Formula & Symmetry & Theory & Computed band gap [eV] & experiment \\
\hline
BiMn$_2$O$_{12}$Sr$_3$Ti$_2$ & Cc, #9 & DFT-r2SCAN & 0.00 & - \\
Mn2As & P4/nmm & r²SCAN+rVV10 & 0.00 & - \\
Bi$_3$Ir$_3$O$_{14}$RhZr & R$\bar{3}$m, #166 & DFT-r2SCAN & 0.00 & - \\
O$_5$Y$_4$ & C2, #5 & DFT-r2SCAN & 0.36 & - \\
FRb$_3$S$_2$ & P6$_3$/m, #176 & GW (G0W0 from HSE06) & 4.58 & - \\
IrPSb & P2$_1$2$_1$2, #18 & DFT-HSE06 & 0.69 & - \\
zircon-type ScPO4 & I41/amd & DD-r²SCANH & 8.23 & optical gap = 7.5 eV (powder, exciton peak in VUV luminescence excitation spectrum) \\
TiSn3O5 & P21/c & r²SCAN+rVV10 & 0.23 & - \\
Be$_4$CuP$_5$Zn$_3$ & Imm2, #44 & DFT-r2SCAN & 0.48 & - \\
RuAu3P3 & P-1 & r²SCAN+rVV10 & 0.00 & - \\
O$_5$Pb$_3$Zr & P$\bar{1}$, #2 & r²SCAN+rVV10 & 2.18 & - \\
GeSb$_2$Se$_5$ & P$\bar{1}$, #2 & HSE06+D3 & 1.57 & - \\
Ba$_2$In$_2$N$_4$Sn & P$\bar{1}$, #2 & DFT-r2SCAN & 0.00 & - \\
K$_6$MgSi$_8$ & I$\bar{4}$2m, #121 & DFT-HSE06 & 0.62 & - \\
OSn & P2$_1$/c, #14 & DFT-HSE06 & 1.72 & OSn (P4/nmm): band gap = 0.7 eV \\
Ag$_3$Al$_2$La$_3$ & P2$_1$/m, #11 & DFT-r2SCAN & 0.00 & - \\
Co$_3$MnSc$_2$ & P6$_3$/mmc, #194 & rev-vdW-DF2 & 0.00 & - \\
CaLuAgTe3 & Pnma & an optimally tuned hybrid with spin-orbit coupling & 1.68 & - \\
Ag$_4$BaO$_3$ & Pbcm, #57 & DFT-r2SCAN & 0.96 & - \\
B$_2$Co$_2$O$_3$Se$_3$ & P$\bar{3}$c1, #165 & r²SCAN+rVV10 & 0.00 & - \\
La$_3$SbSe$_4$Sr & Cmc2$_1$, #36 & DFT-r2SCAN & 0.75 & - \\
Mg6Bi3As & R-3 & DFT-HSE06 & 0.75 & - \\
Be4P2Te & P3m1 & r²SCAN+rVV10 & 0.51 & - \\
O$_6$Rh$_2$W & P$\bar{3}$1m, #162 & r²SCANh & 0.91 & - \\